Simulation summary

SrCa2PuO6 in R3, no. 146; r²SCAN shifted to the HSE06 gap; refractive index at 589 nm (across c) 2.03; refractive index at 589 nm (along c) 2.02
RbLiAl2Cl8 in R-3; r²SCAN+rVV10 shifted to the HSE06 gap; refractive index at 589 nm (across c) 1.69; refractive index at 589 nm (along c) 1.68
Rb2MnS2 in Ibam; r²SCAN+rVV10 shifted to the HSE06 gap; refractive index at 589 nm (along a) 2.00; refractive index at 589 nm (along b) 1.99; refractive index at 589 nm (along c) 2.12
Rb3Y3NpTe8 in R-3m, no. 166; r²SCAN+rVV10 shifted to the HSE06 gap; refractive index at 589 nm (across c) 3.31; refractive index at 589 nm (along c) 2.46
Sr3Ge2As4 in C2/c; r²SCAN+rVV10 shifted to the HSE06 gap; refractive index at 589 nm (along b) 3.69; refractive index at 589 nm (at 60° from c) 3.83; refractive index at 589 nm (at 28° from a) 3.93
CsTl2AsO4 in Imm2, no. 44; r²SCAN shifted to the HSE06 gap; refractive index at 589 nm (along a) 2.01; refractive index at 589 nm (along b) 2.03; refractive index at 589 nm (along c) 2.00
C14H9Cu2N5S2 in P21, no. 4; r²SCAN+rVV10 shifted to the HSE06 gap; refractive index at 589 nm (along b) 1.96; refractive index at 589 nm (along c) 2.04; refractive index at 589 nm (perpendicular to the bc plane) 2.42
Cs8Bi2Te in Immm, no. 71; r²SCAN+rVV10 shifted to the HSE06 gap; refractive index at 589 nm (along a) 3.00; refractive index at 589 nm (along b) 3.23; refractive index at 589 nm (along c) 2.98
KDy(C2O4)(SO4)·H2O in P21/c, no. 14; r²SCAN+rVV10 shifted to the HSE06 gap; refractive index at 589 nm (at 4° from a) 1.64; refractive index at 589 nm (along b) 1.66; refractive index at 589 nm (nearly perpendicular to the ab plane) 1.68
Cd3PCl3 in Pnma; r²SCAN+rVV10 shifted to the HSE06 gap; refractive index at 589 nm (along a) 2.20; refractive index at 589 nm (along b) 2.22; refractive index at 589 nm (along c) 2.26
MnTa2O6 in P42/mnm; r²SCAN+U shifted to the HSE06 gap; refractive index at 589 nm (across c) 2.28; refractive index at 589 nm (along c) 2.29
Hg3H2As2O8 in C2/c, no. 15; r²SCAN+rVV10 shifted to the HSE06 gap; refractive index at 589 nm (along a) 1.98; refractive index at 589 nm (along b) 2.02; refractive index at 589 nm (perpendicular to the ab plane) 2.33
YPSe3S in P-1, no. 2; r²SCAN+rVV10 shifted to the HSE06 gap; refractive index at 589 nm (at 15° from c) 2.50; refractive index at 589 nm (at 10° from b) 2.69; refractive index at 589 nm (at 9° from a) 2.77
TiVO4 in C2, no. 5; r²SCAN+U shifted to the HSE06 gap; refractive index at 589 nm (perpendicular to the bc plane) 2.34; refractive index at 589 nm (along c) 2.66; refractive index at 589 nm (along b) 2.80
C12H10N4 in P21/c, no. 14; r²SCAN+rVV10 shifted to the HSE06 gap; refractive index at 589 nm (at 18° from a) 1.58; refractive index at 589 nm (along b) 1.99; refractive index at 589 nm (at 18° from c) 2.33
GaP in P42/mnm, no. 136; r²SCAN shifted to the HSE06 gap; refractive index at 589 nm (across c) 3.23; refractive index at 589 nm (along c) 3.09 [measured: GaP (F-43m): refractive index = 2.964 (at 10000 nm), refractive index = 3.31 (visible)]
K2HgNpS4 in P2/m, no. 10; r²SCAN+rVV10 shifted to the HSE06 gap; refractive index at 589 nm (at 7° from c) 2.32; refractive index at 589 nm (nearly perpendicular to the bc plane) 2.48; refractive index at 589 nm (along b) 2.77
Ba2PoI2 in P-3m1, no. 164; r²SCAN shifted to the HSE06 gap+SOC; refractive index at 589 nm (across c) 2.30; refractive index at 589 nm (along c) 2.22
CsBiMo2O8 in P-3, no. 147; r²SCAN shifted to the HSE06 gap+SOC; refractive index at 589 nm (across c) 1.96; refractive index at 589 nm (along c) 1.95
Li2PaTaO6 in P21/c, no. 14; r²SCAN shifted to the HSE06 gap; refractive index at 589 nm (at 6° from a) 2.08; refractive index at 589 nm (nearly perpendicular to the ab plane) 2.09; refractive index at 589 nm (along b) 2.11
NaCaF4 in C2/m, no. 12; r²SCAN shifted to the HSE06 gap; refractive index at 589 nm (along b) 1.40; refractive index at 589 nm (at 50° from c) 1.40; refractive index at 589 nm (at 39° from a) 2.90
Rb2MgI2Cl2 in I4/mmm; r²SCAN+rVV10 shifted to the HSE06 gap; refractive index at 589 nm (across c) 1.80; refractive index at 589 nm (along c) 1.85
Cs11Tl6Cl29 in C2/m, no. 12; r²SCAN+rVV10 shifted to the HSE06 gap; refractive index at 589 nm (at 24° from c) 1.92; refractive index at 589 nm (along b) 1.92; refractive index at 589 nm (at 25° from a) 1.93
orthopyroxene MgGeO3; r²SCAN shifted to the HSE06 gap; refractive index at 589 nm (along a) 1.73; refractive index at 589 nm (along b) 1.75; refractive index at 589 nm (along c) 1.74 [measured: MgGeO3 (phase not stated): refractive index = 1.741 (at 589 nm, least principal value), refractive index = 1.759 (at 589 nm, greatest principal value)]